* SnS (space group Pnma): vdW-DF-cx volume 23 Å³/atom; vs experiment: volume 24.31 Å³/atom (diffraction)